- CsLu7S11 in Cmce: r2SCAN0 unit-cell parameter a 15.323 Å, lattice parameter b 13.390 Å, c 18.822 Å [lab value: a = 15.228, b = 13.357, c = 18.777 Å (293 K, diffraction, on the paper's own axes)]
- PbCrO4 in P21/c: PBE0 elastic modulus C33 36.9 GPa, elastic modulus C44 24.2 GPa, elastic modulus C66 16.1 GPa
- RbCoF3 in Pm-3m, on the r2SCAN+U structure: r2SCAN+U with independent particles and HSE06's gap, at 589 nm refr. index 1.55, Δn 0.00108 [lab value: refractive index = 1.511 (at 589 nm)]
- KBaB5O9 in P2_1/c: r2SCAN+D4 calculated direct gap E_g^dir 5.71 eV
- MoPt2-type VPt2: optB86b-vdW unit-cell parameter a 2.729 Å, lattice parameter b 3.796 Å, c 8.370 Å [lab value: a = 2.724 Å (X-ray powder diffraction, on the paper's own axes)]
- cubic Cs2KMnF6: r2SCAN0 formation enthalpy -3.10 eV per atom
- spinel CdIn2O4, r2SCAN-optimized structure: CAM-B3LYP calculated direct gap E_g^dir 5.57 eV
- marcasite-type FeSe2 in Pnnm: MS2 aggregate shear modulus 100 GPa, isotropic Young's modulus 234 GPa, isotropic transverse contraction ratio 0.171, elastic modulus C11 249 GPa, elastic modulus C12 38.3 GPa, elastic modulus C13 75.9 GPa
- K2CuGa3Se6 in C2/c: LDA formation enthalpy -0.79 eV per atom
- HoB2 in P6/mmm: vdW-DF-cx volume per atom 11.8 Å^3/atom [lab value: volume = 11.85 Å³/atom (diffraction)]
- ThRh3 in Pm-3m: HSE06+D3 magnetic moment 0.00 μ_B/atom
- hemimorphite (Zn4Si2O7(OH)2·H2O): B3LYP elastic modulus C33 124 GPa, elastic modulus C44 19.6 GPa, elastic modulus C66 26.4 GPa
- PbCu2O2 in C2/c: HSE06+D3 calculated direct gap E_g^dir 1.73 eV [lab value: band gap = 1.7 eV (powder, optical measurement)]
- CaZn2 in Imma: rev-vdW-DF2 unit-cell parameter a 4.540 Å, lattice parameter b 7.285 Å, c 7.505 Å [lab value: a = 4.591, b = 7.337, c = 7.667 Å (on the paper's own axes)]
- spinel-type K2Zn(CN)4: r2SCAN+D4 unit-cell parameter a 12.462 Å [lab value: a = 12.57 Å (H1_1 (spinel type), diffraction)]
- Sc2Co in I4/mcm: GGA-PBE magnetic moment 0.00 μ_B/atom
- cubic Na2S: HSE volume per atom 23.3 Å^3/atom [lab value: volume = 23.39 Å³/atom (diffraction)]
- NdFeO3 perovskite: BLYP unit-cell parameter a 5.787 Å, lattice parameter b 7.872 Å, c 5.519 Å [lab value: a = 3.87 Å (perovskite, cubic or pseudocubic cell, on the paper's own axes)]
- rock-salt MgS in Fm-3m: revPBE TO phonon frequency at Γ 213 1/cm [lab value: zone-centre TO phonon = 251 cm⁻¹ (NaCl type)]
- BiPS4 in Ibca: GGA-PBEsol formation enthalpy -0.34 eV per atom
- alpha-CsCl in Pm-3m, on the r2SCAN+rVV10 structure: r2SCAN with spin-orbit coupling, by independent particles and with the shift to HSE06's gap high-frequency relative permittivity 2.83 [lab value: electronic permittivity = 2.6 (table mostly at 300 K)]
- B4C in Cm: HSE06+D3 formation enthalpy -0.12 eV per atom [lab value: B4C (R-3m): formation enthalpy = -17.1 kcal/mol (298 K)]
- RbAuCl4 in C2/c: r2SCAN0 calculated band gap 4.23 eV [lab value: optical gap = 2.37 eV (layered ABX4 type, monoclinic, powder absorption spectroscopy)]
- xenotime YPO4 in I41/amd: optB86b-vdW (remark: without LO-TO splitting) top zone-centre optical mode 1024 1/cm [lab value: highest zone-centre phonon = 1058 cm⁻¹ (Raman)]